Task: estimate the DFT-PBEsol result for the (101) facet of scandium telluride (ScTe4) (space group P4/mcc) (9.7 Å slab).
Answer: E_vac − E_CBM 4.7 eV

Task: estimate the hybrid DFT (HSE06) result for the (11-20) surface of Mg4RhAu2Ag (space group R-3m) (4.5 Å film).
Answer: calculated band gap E_g 0.0 eV

Task: estimate the hybrid DFT (HSE06) result for La5Ru2Sn (space group Fmmm).
Answer: DOS near E_F (about ±0.4 eV) 0.744 states/eV per atom

Task: estimate the PET-OMat-S (machine-learned potential) result for the (100) facet of lanthanum iridium gallium germanide (LaIr2GaGe) (space group P4/nmm) (8.4 Å slab).
Answer: surface formation energy 1.2 J/m²

Task: estimate the DFT-PBEsol result for selenium on the chlorine site in CsClF2 (space group C2/m) (1 out of 8).
Answer: cell spin magnetic moment 1 Bohr magnetons and largest local spin magnetic moment μ_spin 0.334 Bohr magnetons

Q: What does DFT-PBEsol give for a neutral Nb-on-Ti antisite (site 1 of 4) in HfTi4NbN6 (space group P4mm) (48-atom cell, from the pure elements)?
A: The defect formation energy is 1.3 eV.

Q: What does MACE-MPA-0 (machine-learned potential) give for silver gold tin antimonide (AgAuSn2Sb2) (space group P-4m2)?
A: The G_H is 3.38 GPa, the Young's modulus E in the Hill approximation is 9.95 GPa, the mixing energy relative to AgSnSb and AuSnSb in the F-43m structure is 2.187 meV atom⁻¹, the VRH Poisson's ratio is 0.471, the longitudinal wave velocity of the polycrystalline aggregate is 2.774 km/s and the speed of sound (shear waves, polycrystal) is 0.650 km/s.

Q: What does hybrid DFT (HSE06) give for copper on the ruthenium site (8-fold site) in intermetallic Ru2RhCoAl4 (space group R3m) (1 out of 8)?
A: The spin polarization near the Fermi level is -9.44 % and the largest local spin magnetic moment μ_spin is 1.585 Bohr magnetons.

Q: What does hybrid DFT (HSE06) give for the (100) facet of HgCd2SSe2 (space group I-4m2) (6.4 Å slab)?
A: The average distance from each atom to its closest neighbor is 2.562 Å, the z_max − z_min of the slab's atomic positions is 4.708 Å and the smallest interatomic separation is 2.485 Å.

Task: estimate the PET-OMAD-S (machine-learned potential) result for gallium on the arsenic site in titanium arsenide (Ti4As3) (space group I-43d) (1 out of 12).
Answer: substitution energy 0.9 eV

Task: estimate the rev-vdW-DF2 result for a neutral magnesium-site vacancy in strontium magnesium gallium germanide (SrMgGaGe2) (space group I-4m2) (cell size N_atoms = 25).
Answer: DOS near E_F (about ±0.4 eV) 0.362 states/eV per atom

Task: estimate the HSE03 result for the (101) facet of intermetallic BaSc4Al5 (space group P4/mmm) (13.6 Å slab).
Answer: DOS near E_F (about ±0.2 eV) 0.526 states/eV per atom

Task: estimate the SevenNet-l3i5 (machine-learned potential) result for a neutral Cl vacancy (site 1 of 2) in Cs2NiCl5 (space group I4mm) (32-atom cell, from the pure elements).
Answer: defect formation energy -0.1 eV

Task: estimate the r2SCAN+SOC result for a neutral N interstitial in Ti5GeSi2 (space group Fmmm) (32-atom cell).
Answer: DOS near E_F (about ±0.4 eV) 0.871 states/eV per atom

Q: What does HSE12s give for Se substituting for I (site 2 of 4) in CdI3 (space group C2) (1 in 36) (remark: doubtful)?
A: The calculated widest band gap in the vicinity of the Fermi level is 1.483 eV.

Task: estimate the DFT (r2SCAN) result for the (110) facet of ordered Mg0.5Zn0.5Zr2 (space group P4/mmm) (4.4 Å slab).
Answer: DOS near E_F (about ±0.2 eV) 1.328 states/eV per atom

Task: estimate the DFT (r2SCAN) result for the (100) facet of intermetallic YCo2Ga2 (space group I4/mmm) (6.0 Å slab).
Answer: vacuum work function 4.1 eV

Q: What does hybrid DFT (HSE06) give for S substituting for P (site 3 of 4) in Ga2Al3P4Sb (space group Imm2) (1 in 12)?
A: The calculated widest band gap in the vicinity of the Fermi level is 1.129 eV and the calculated gap between the highest occupied and lowest unoccupied levels is 0.000 eV.

Q: What does optB88-vdW give for a neutral cesium-site vacancy in cesium lutetium silver bromide (Cs2LuAgBr6) (space group Fm-3m) (30-site supercell, all Δμ = 0 relative to the elemental phases) (remark: doubtful: it includes the strain energy of another functional's geometry)?
A: The defect formation energy is 5.7 eV.

Q: What does DFT (LDA) give for neutral interstitial hydrogen in intermetallic YbCu4Cd (space group F-43m) (24-site supercell, all Δμ = 0 relative to the elemental phases) (remark: doubtful: it includes the strain energy of another functional's geometry)?
A: The defect formation energy is -0.2 eV.

Q: What does BEEF-vdW give for phosphorus on the tellurium site in RuSeTe (space group P21/c) (1 out of 8) (remark: doubtful: it includes the strain energy of another functional's geometry)?
A: The substitution energy is 0.4 eV.

Q: What does hybrid DFT (HSE06) give for copper on the silver site in intermetallic Pt3Ag (space group P-6m2) (1 out of 9)?
A: The substitution energy is -0.3 eV.

Q: What does DFT-PBEsol give for cadmium on the magnesium site in intermetallic MgRh2Pt (space group P4/mmm) (1 out of 8)?
A: The substitution energy is 1.3 eV.

Task: estimate the r2SCAN-L result for nickel on the iron site in intermetallic TiFePt2 (space group P4/mmm) (1 out of 8) (remark: doubtful).
Answer: DOS near E_F (about ±0.4 eV) 0.515 states/eV per atom, spin polarization near the Fermi level -72.19 %, cell spin magnetic moment 12.89 Bohr magnetons and largest local spin magnetic moment μ_spin 2.514 Bohr magnetons

Task: estimate the DFT-PBEsol result for NpNaCO5 (space group Pmn21).
Answer: average volume per atom 14 Å3/atom
As measured, it has a volume of 14.16 Å³/atom (diffraction).

Q: What does hybrid DFT (HSE06) give for gold on the copper site in calcium nickel copper boride (CaNi3CuB) (space group P6/mmm) (1 out of 6) (remark: doubtful: it includes the strain energy of another functional's geometry)?
A: The substitution energy is -0.6 eV.

Q: What does DFT (r2SCAN) give for a neutral bromine-site vacancy (site 2 of 2) in sodium lead manganese bromide (Na2PbMnBr6) (space group R3) (30-site supercell, all Δμ = 0 relative to the elemental phases)?
A: The defect formation energy is 3.3 eV.

Q: What does SOGGA give for a film, in (100) orientation, of intermetallic LaAu2ZnAl (film thickness ~8 Å)?
A: The DOS near E_F (about ±0.2 eV) is 0.702 states/eV per atom.

Task: estimate the HISS result for an atomically thin sheet of CoC4N2H8O4 (space group C2/m) (layer count 1).
Answer: magnetization M 0.2 Bohr magnetons per atom

Q: What does DFT-PBEsol give for thallium mercury selenide (Tl2HgSe2) (space group Pbam)?
A: The lowest zone-centre optic mode frequency (negative when imaginary) is 15.84 cm⁻¹.

Task: estimate the DFT (r2SCAN) result for the (10-10) surface of YRhIn (space group P-62m) (6.4 Å film).
Answer: calculated band gap E_g 0.0 eV

Q: What does DFT-PBEsol give for intermetallic Ni6Co4CuAl (space group Imm2)?
A: The magnetization M is 0.7 Bohr magnetons per atom.